formula & symmetry & case & functional & remark & result & expt. \\
\hline
PZT 50/50 (Pb$_{2}$ZrTiO$_{6}$) & P4/mmm & at p = 1.5 GPa & DFT (PBEsol) & - & lattice parameter a 4.043 angstrom; cell length c 8.002 angstrom; ρ 8.244 g/cc; average distance from each atom to its closest neighbor 2.135 angstrom; minimum first-shell distance around O 1.900 angstrom; longest O–X distance (X = first-shell neighbor) 2.101 angstrom & - \\
Na2GeO3 & Cmc21 & +3% biaxial strain in the (001) plane, other dimensions held & r2SCAN meta-GGA & - & average distance from each atom to its closest neighbor 1.963 angstrom; minimum first-shell distance around Ge 1.737 angstrom; longest Ge–X distance (X = first-shell neighbor) 1.830 angstrom & - \\
Ge2N2O & Cmc21 & - & DFT (PBEsol) & - & mean atomic volume 14.0 Å³/atom & volume = 13.68 Å³/atom (diffraction) \\
Rb2HfF6 & P-3m1 & - & RPBE & - & theoretical lowest direct band-gap energy E$_{dir}$ 7.057 eV & - \\
SnHgS2 & P-6m2 & - & HSE06 hybrid DFT & - & theoretical lowest direct band-gap energy E$_{dir}$ 0.766 eV & - \\
Mg$_{4}$As$_{2}$S & P4/mmm & - & PET-OMat-S (machine-learned potential) & - & stiffness matrix element C11 104.2 GPa; stiffness matrix element C12 23.33 GPa; stiffness matrix element C13 24.08 GPa; stiffness matrix element C33 135.5 GPa; stiffness matrix element C44 31.01 GPa & - \\
VWO$_{4}$ & Pmma & ferromagnetically ordered & HSE06 hybrid DFT & - & largest single-site spin moment (m$_{max}$) 1.565 μ_B & - \\
ReMgSr$_{2}$S$_{6}$ & Fm$\bar{3}$m & starting from the I4/mmm structure & MACE-MPA-0 (machine-learned potential) & - & structural energy difference relative to the Fm$\bar{3}$m form 0.00 meV/atom & - \\
Al$_{2}$GaScN$_{4}$ & Cm & - & DFT-LDA & - & mean atomic volume 11.4 Å³/atom & - \\
Ca$_{3}$AsSb & Pm$\bar{3}$m & -2.4% uniaxial deformation along [110] & PET-OMat-S (machine-learned potential) & - & lowest ω$_{opt}$(Γ) (< 0 if imaginary) -61.12 cm^-1 & - \\
β-Cu2HgI4 & I-42m & +1.2% biaxial strain in the (100) plane & DFT-LDA & - & mean atomic volume 29.4 Å³/atom & unstrained Cu2HgI4 (I-42m): volume = 32.45 Å³/atom (diffraction) \\
purple plague (AuAl2) & Fm-3m & - & WC & - & incompressibility 109 GPa & - \\
ZnCu$_{2}$Ga & P4/mmm & lattice parameters set to NiCu$_{2}$Zn values & DFT (PBE) & - & average distance from each atom to its closest neighbor 2.547 angstrom; mean distance between the gallium site and the 12 closest atoms 2.572 angstrom & - \\
BiSb$_{3}$S$_{3}$Te$_{3}$ & - & 2D form & LAK & doubtful & EA 3.86 eV & - \\
FeCoNi2 & R-3m & - & PET-OMat-S (machine-learned potential) & - & formation energy per atom 0.00 eV/atom & - \\
hexagonal boron nitride & - & - & GW (G0W0@PBE) & - & theoretical lowest direct band-gap energy E$_{dir}$ 4.962 eV & BN (hexagonal (h-BN), P63/mmc): smallest direct gap = 6.4 eV (film, 300 K, photocurrent spectroscopy) \\
SnSi$_{7}$Ge$_{8}$ & P$\bar{4}$m2 & - & GLLB-SC & - & hole eff. mass (directional harmonic avg.) 0.163 m₀ & - \\
NbTi$_{4}$N$_{5}$ & R$\bar{3}$m & - & PET-OMat-S (machine-learned potential) & - & mean atomic volume 9.9 Å³/atom & - \\
Cu3Au-type Ni$_{3}$Mn & - & - & DFT (PBE) & - & mean atomic volume 11.3 Å³/atom & volume = 11.60 Å³/atom (diffraction) \\
Pb$_{2}$SSe & P2$_{1}$/m & uniaxially strained by +2.4% along [001], zero transverse strain & MACE-MPA-0 (machine-learned potential) & - & elastic strain energy 3.368 meV/atom; uniaxial tensile stress (negative in compression) 1.550 GPa & - \\
Hg₄SSeTe₂ & P3m1, trigonal & - & r2SCAN meta-GGA & - & mean atomic volume 31.7 Å³/atom & - \\
wurtzite AlP & P63mc & - & DFT (PBE) & - & ε(0) 10.5 & AlP (F-43m): static permittivity = 9.8 (300 K) \\
AlGaN$_{2}$ & P3m1 & +1.2% uniaxial deformation along [1$\bar{1}$00] & SevenNet-0 (machine-learned potential) & - & mean atomic volume 11.2 Å³/atom & - \\
Zr$_{3}$HfSSe$_{7}$ & P3m1 & - & GLLB-SC & - & hole eff. mass (directional harmonic avg.) 0.351 m₀ & - \\
InBNP & R3m & - & r2SCAN meta-GGA & doubtful: it includes the strain energy of another functional's geometry & formation energy per atom -0.28 eV/atom & - \\
SnSi$_{3}$CGe$_{3}$ & Cm & - & PET-MAD-S 1.6 (machine-learned potential) & - & formation energy per atom 0.18 eV/atom & - \\
SnZrS$_{4}$ & P$\bar{3}$m1 & lattice parameters set to VSnS$_{4}$ values & PBE+D3(BJ) & - & average distance from each atom to its closest neighbor 2.521 angstrom; mean distance between the zirconium site and the 6 closest atoms 2.519 angstrom & - \\
AlCu & Pm$\bar{3}$m & lattice parameters set to CuIn values & DFT (PBE) & - & density of electronic states g(E) within roughly 0.2 eV on either side of the Fermi level 0.482 states/eV per atom; average Fermi velocity 9.499 10⁵ m/s & - \\
NaLiVNbS6 & R3 & - & DFT (PBE) & - & ρ 2.627 g/cc; average distance from each atom to its closest neighbor 2.360 angstrom; lattice parameter a 6.107 angstrom; cell length c 21.50 angstrom; mean distance between the vanadium site and the 3 closest atoms 2.214 angstrom & - \\
CuGe2Pb3O6 & P4mm & - & DFT (PBE) & doubtful & density of electronic states g(E) within roughly 0.4 eV on either side of the Fermi level 0.126 states/eV per atom; degree of spin polarisation around E$_{F}$ -3.22 % & - \\
SnCdSe$_{2}$ & P4mm & lattice parameters set to CdSnS$_{2}$ values & rev-vdW-DF2 & - & density of electronic states g(E) within roughly 0.2 eV on either side of the Fermi level 0.316 states/eV per atom; average Fermi velocity 4.185 10⁵ m/s & - \\
CuInO2 & Pna21 & - & DFT (PBE) & - & structural energy difference relative to the P4mm form -213.3 meV/atom & - \\